Simulation summary

| crystal | space group | system | observed | method | remark | result |
|---|---|---|---|---|---|---|
| TiTaSi2 | R-3m | - | - | r²SCAN | - | near-Fermi-level density of states (DOS, window half-width ≈ 0.4 eV) 0.518 states/eV per atom |
| HfVO₄(100) surface | P-42₁m | 7.0 Å thin film | - | GGA-PBEsol | - | net spin moment 0.17 Bohr magnetons per atom |
| Li₂CdZnP₂(11-20) surface | R3m | 6.3 Å thin film | - | GGA-PBEsol | - | EA 3.54 eV |
| ZnSn₃O₄ | I4mm | freestanding sheet, 3 monolayers | - | LDA | doubtful | EA 3.69 eV |
| hexagonal graphite (carbon) | - | freestanding sheet, 3 monolayers | - | rVV10 | - | cleavage energy 0.47 J/m^2 |
| In₂AlNP₂ | P3m1 | - | - | PET-OMat-S (machine-learned potential) | - | incompressibility 77 GPa |
| Ti₃Cr₂N₅ | C2/m | - | - | r²SCAN | - | near-Fermi-level density of states (DOS, window half-width ≈ 0.2 eV) 0.262 states/eV per atom; spin polarization near EF -54.88 %; largest local spin magnetic moment μ_spin 2.057 μB |
| rock-salt GaTe | Fm-3m | - | - | GGA-PBEsol | - | near-Fermi-level density of states (DOS, window half-width ≈ 0.4 eV) 0.372 states/eV per atom |
| ordered Cd₀.₈Hg₀.₂Te(100) surface | Imm2 | 4.6 Å thin film | - | GGA-PBEsol | - | ionization potential (IP) 5.29 eV |
| ordered Mg₀.₇₅Zn₀.₂₅O | R-3m | N substituting for O (next to 3 Mg and 3 Zn), 1/16 substitution | - | HSEsol | - | computed largest energy gap near the Fermi level 3.376 eV; computed occupied-unoccupied gap 0.000 eV; M_tot per cell 1 μB; largest local spin magnetic moment μ_spin 0.473 μB |
| HfSn₂Te₃S₂Se | - | freestanding sheet | - | GGA-PBE | - | work function 5.46 eV |
| Li₂Ga₂TeSe₃ | Fmm2 | - | - | GGA-PBEsol | doubtful | hole eff. mass (directional harmonic avg.) 0.857 m₀ |
| AlVC2 | P3m1 | Ti substituting for V (5-fold site), under +2% of biaxial strain in the (0001) plane (on the ordered crystal's own axes), 1 in 8 | - | GGA-PBE | doubtful: it includes the strain energy of another functional's geometry | energy of substitution -0.55 eV |
| ordered CdS₀.₂Se₀.₈ | Imm2 | neutral S-on-Se antisite (site 2 of 2), 30-atom host supercell | - | r²SCAN | - | average outward relaxation of the first-neighbor shell around the defect -0.086 angstrom; maximum atomic displacement in the host lattice 0.090 angstrom |
| BiSbS₃ | - | neutral Sb vacancy in a sheet, 20-atom host supercell | - | GGA-PBE | doubtful: the moment doesn't fit the electron count, so bands are partly filled on this k-mesh | computed largest energy gap near the Fermi level 0.541 eV; computed occupied-unoccupied gap 0.000 eV |
| fcc nickel | - | - | saturation moment per atom = 0.616 μB (fcc, ground state, T = 0) | GGA-PBEsol | - | net spin moment 0.60 Bohr magnetons per atom |
| SiO2 | P6322 | - | SiO2 (amorphous, fused silica): band gap = 9.0 eV (298 K) | PBE+D3(BJ) | - | computed largest energy gap near the Fermi level 5.447 eV; computed occupied-unoccupied gap 5.447 eV |
| NiFe | - | (110) film, about 9 Å thick ({100} on the underlying cubic axes), with Cu for the outermost Fe | - | LDA | - | near-Fermi-level density of states (DOS, window half-width ≈ 0.2 eV) 0.821 states/eV per atom; spin polarization near EF -49.35 %; largest local spin magnetic moment μ_spin 2.589 μB |
| CdZnP₂S₆ | C2 | freestanding sheet, 1 layer thick | - | PBE+D3(BJ) | - | computed band-gap energy 2.18 eV |
| 2H-silicon carbide | P6₃mc | - | band gap = 3.2 eV (2H) | PBEsol+D3(BJ) | - | computed largest energy gap near the Fermi level 2.110 eV; computed occupied-unoccupied gap 2.110 eV |
| WS2 | - | P substituting for S in a sheet, 1 in 24 | - | GGA-PBE | doubtful | energy of substitution 1.90 eV |
| delta-AuSn(11-20) surface | P6₃/mmc | 8.7 Å thin film | - | PET-OMAD-S (machine-learned potential) | - | surface energy σ 0.78 J/m^2 |
| ZrNbO₄ | P-4m2 | - | - | MACE-MPA-0 (machine-learned potential) | - | cell volume per atom 11.3 Å^3/atom |
| Al₃As₂Sb | I-4m2 | Ge substituting for Al (next to 4 As), 1/15 substitution | - | GGA-PBE | doubtful: the moment doesn't fit the electron count, so bands are partly filled on this k-mesh | M_tot per cell 0.631 μB; largest local spin magnetic moment μ_spin 0.100 μB |
| MoN | P63/mmc | (10-10) surface, 9.8 Å film | - | r2SCAN+D3(BJ)-ATM | - | near-Fermi-level density of states (DOS, window half-width ≈ 0.2 eV) 0.486 states/eV per atom |
| Tl | Im-3m | - | volume = 29.25 Å³/atom (diffraction) | PET-OMAD-S (machine-learned potential) | - | cell volume per atom 28.5 Å^3/atom |
| NbMoReS6 | Cm | - | - | PBE+D3(BJ) | - | computed smallest direct gap 0.975 eV |
| Si₆Sn₅Ge | P31m | - | - | PBE0 | - | computed band-gap energy 1.29 eV |
| YScInN₃ | I4mm | - | - | AM05 | doubtful | electron effective mass m* 0.29 m₀ |
| TaVO₅(010) surface | P2₁/m | 3.7 Å thin film | - | GGA-PBE | - | EA 5.00 eV |
| TiNbCN | P4/mmm | - | - | AM05 | - | near-Fermi-level density of states (DOS, window half-width ≈ 0.4 eV) 0.378 states/eV per atom |
| AlGaAs2 | Cm | neutral Ga-on-As antisite (site 2 of 4), 32-atom cell | - | r²SCAN | doubtful | M_tot per cell 0.145 μB; largest local spin magnetic moment μ_spin 0.018 μB |